Experimentally, BP (F-43m) has a volume of 11.68 Å³/atom (diffraction). According to DFT-PBEsol, BP (P-6m2) has an atomic volume of 10.2 Å^3/atom.

At the DFT-r2SCAN level, MgZn₂WN₄ (I4̄2m) shows a computed VBM–CBM gap of 2.65 eV.

Experiment gives unstrained HfOsP (Fe2P type, P-62m) a band gap of 0 eV (a metal, no gap). According to DFT-HSE06, HfOsP (P6̄2m) (fixed TiOsP cell) has a computed VBM–CBM gap of 0.00 eV.

According to DFT-PBEsol, MgZn₄O₅ (R3m) has a lowest zone-center optical phonon frequency (negative if imaginary) of 52.29 cm^-1.